Within MACE-MPA-0 (machine-learned potential), As1 Br3 Y2 (No. 123) is found to have a volume per atom of 31.3 A^3/atom. Within PET-OMAD-S (machine-learned potential), Ag1 In1 (No. 156) is found to have a volume per atom of 20.4 A^3/atom. Within PET-OMat-S (machine-learned potential), SnSi7 (Pm) is found to have a volume per atom of 22.1 A^3/atom. Within DFT (PBEsol), As1 In5 N2 P2 (No. 119) is found to have a volume per atom of 21.5 A^3/atom. In2 Se1 Te1 (No. 160) was studied in PBE+D4, where its volume per atom equals 32.1 A^3/atom. Ge4 Si3 Sn1 (No. 38) was studied in r2SCAN meta-GGA, where its volume per atom equals 23.0 A^3/atom. Within PET-OMat-S (machine-learned potential), B1 Ga1 P2 (No. 160) is found to have a volume per atom of 16.1 A^3/atom. Within PET-MAD-S 1.6 (machine-learned potential), Cu1 Hf1 Zr1 (No. 107) is found to have a volume per atom of 18.9 A^3/atom. Within DFT (PBEsol), violarite (FeNi2S4) (No. 227) is found to have a volume per atom of 14.1 A^3/atom. In the lab, it shows a volume of 15.14 Å³/atom (diffraction). Within optB86b-vdW, C (R-3m) is found to have a volume per atom of 9.0 A^3/atom. Experiment gives C (Fd-3m) a volume of 5.67 Å³/atom (323 K, diffraction). S1 Se4 Zn5 (No. 119) was studied in PET-MAD-S 1.6 (machine-learned potential), where its volume per atom equals 22.1 A^3/atom. CdZnSSe (R3m) was studied in DFT (PBEsol), where its volume per atom equals 23.4 A^3/atom. Hf1 Si2 Zr1 (No. 11) was studied in PET-MAD-S 1.6 (machine-learned potential), where its volume per atom equals 17.3 A^3/atom. Within spline MEAM (force field), titanium (No. 225) is found to have a volume per atom of 17.8 A^3/atom. In the lab, Ti (P63/mmc) shows a volume of 17.66 Å³/atom (diffraction). Within PET-MAD-S 1.6 (machine-learned potential), Ge2Si3 (C2/m) is found to have a volume per atom of 21.1 A^3/atom. Within SevenNet-0+D3(BJ) (machine-learned potential), Cl8 I3 Sb1 (No. 2) is found to have a volume per atom of 32.1 A^3/atom. Experimentally, it has a volume of 31.29 Å³/atom (diffraction).